At the r²SCAN+rVV10 level, K4CuAgSb2 in C2/m shows an average volume per atom of 32.5 Å3/atom.
At the DFT (r2SCAN) level, TlMnVS3 in Cmcm shows an average volume per atom of 21.1 Å3/atom.
At the DFT (r2SCAN) level, DyCuS2 in Pnma shows an average volume per atom of 20.6 Å3/atom. Measurements on it find a volume of 20.95 Å³/atom (diffraction).
At the DFT (r2SCAN) level, ErCu4Au in F-43m shows an average volume per atom of 14.4 Å3/atom.